First-principles data

r2SCAN+rVV10 gives BiSb$_3$Te$_6$ (R3m) a computed min. direct gap of 0.39 eV. Experiment gives BiSb3Te6 (alloy, R-3m) a band gap of 0.17 eV (FTIR absorption edge).
HSE06 predicts that ordered ZnSiAs$_{1.5}$P$_{0.5}$ (C2) has a computed min. direct gap of 1.77 eV and a computed band-gap energy (incl. SOC) of 1.72 eV.
HSE06 predicts that strontium beryllium nitride (SrBe$_2$N$_2$) (I4/mcm) has a computed min. direct gap of 3.18 eV and a computed band-gap energy (incl. SOC) of 3.06 eV.
HSE06 predicts that ordered Ba$_2$GeTe$_{2.5}$Se$_{1.5}$ (P1) has a computed min. direct gap of 1.52 eV and a computed band-gap energy (incl. SOC) of 1.38 eV.
HSE06 predicts that bismuth gold oxide (Bi$_2$Au$_4$O$_5$) (Pnna) has a computed min. direct gap of 2.12 eV, a density of 11.18 g/cc and an E$_{compound}$ − E$_{competing}$ phases of 113 meV per atom.
HSE06 gives HoH2I (R-3m) (remark: 4f levels left out) a computed min. direct gap of 2.71 eV and a computed band-gap energy (incl. SOC) of 2.25 eV.
HSE06 gives lithium oxide (Fm-3m) a computed min. direct gap of 7.19 eV, a density of 2.08 g/cc and an E$_{compound}$ − E$_{competing}$ phases of -710 meV per atom. Experimentally, it has a density of 2010 kg/m³, or 2.01 g/cm³ (298 K, theoretical density).
r2SCAN gives AgGa5Se4S4 (P-42m) a computed min. direct gap of 1.59 eV.
HSE06 predicts that tetragonal double perovskite GaSr$_2$SbO$_6$ has a computed min. direct gap of 3.32 eV, a computed band-gap energy (incl. SOC) of 3.31 eV, a density of 6.32 g/cc and an E$_{compound}$ − E$_{competing}$ phases of 13 meV per atom. In experiments on GaSr2SbO6 (I4/m), the band gap is 3.52 eV (powder, 295 K, diffuse reflectance) and the density is 6.22 g/cm³ (tetragonal).
HSE06 predicts that V2O3(SeO4)2 (P21/c) has a computed min. direct gap of 3.99 eV and a computed band-gap energy (incl. SOC) of 3.99 eV.
HSE06 gives titanium dioxide(H) a computed min. direct gap of 4.27 eV, a density of 3.48 g/cc and an E$_{compound}$ − E$_{competing}$ phases of 64 meV per atom. Measurements on it find a density of 3.46 g/cm³ (hollandite TiO2(H)). Measurements on TiO2 (anatase, I41/amd) find a smallest direct gap of 3.5 eV.
HSE06 gives strontium lanthanum oxide (Sr$_3$La$_4$O$_9$) (Cc) a computed min. direct gap of 5.36 eV, a density of 6.14 g/cc and an E$_{compound}$ − E$_{competing}$ phases of 59 meV per atom.
HSE06 predicts that PbGeO3 (R-3) has a computed min. direct gap of 4.09 eV.
HSE06 predicts that monoclinic germanium phosphide has a computed min. direct gap of 1.74 eV and a computed band-gap energy (incl. SOC) of 1.50 eV. In experiments on GeP (C2/m), the band gap is 0.9 eV.
HSE06 predicts that silver indium sulfide (AgIn$_5$S$_8$) (F-43m) has a computed min. direct gap of 1.06 eV and a computed band-gap energy (incl. SOC) of 0.99 eV. Measurements on AgIn5S8 (alloy, Fd-3m) find a band gap of 1.79 eV (300 K, optical absorption edge).
HSE06 predicts that sodium barium tantalum oxide (NaBa$_3$TaO$_6$) (R-3c) has a computed min. direct gap of 4.96 eV, a computed band-gap energy (incl. SOC) of 4.95 eV, a density of 6.49 g/cc and an E$_{compound}$ − E$_{competing}$ phases of -64 meV per atom.
HSE06 predicts that SnAuZnCuSe$_4$ (I-4) has a computed min. direct gap of 0.39 eV and a computed band-gap energy (incl. SOC) of 0.31 eV.
HSE06 predicts that Y2GeSe4 (Fd-3m) has a computed min. direct gap of 1.62 eV and a computed band-gap energy (incl. SOC) of 1.57 eV.
HSE06+D3 predicts that GaCdPS (R3m) has a computed min. direct gap of 2.33 eV, a computed band-gap energy (incl. SOC) of 2.30 eV, a density of 4.67 g/cc and an E$_{compound}$ − E$_{competing}$ phases of 37 meV per atom.
r2SCAN+rVV10 gives NaPrTe2 (Fd-3m) (remark: 4f levels left out) a computed min. direct gap of 1.29 eV.
HSE06 gives copper magnesium indium telluride (CuMgInTe$_3$) (I-42d) a computed min. direct gap of 1.45 eV and a computed band-gap energy (incl. SOC) of 1.22 eV.
HSE06 gives strontium gallium bromide (SrGa$_2$Br$_6$) (R3) a computed min. direct gap of 4.26 eV and a computed band-gap energy (incl. SOC) of 4.19 eV.
HSE06 gives CaGa2I6 (R-3) a computed min. direct gap of 3.14 eV.
HSE06 gives strontium tantalum oxide (Sr$_4$Ta$_6$O$_{19}$) (I23) a computed min. direct gap of 3.81 eV and a computed band-gap energy (incl. SOC) of 3.80 eV.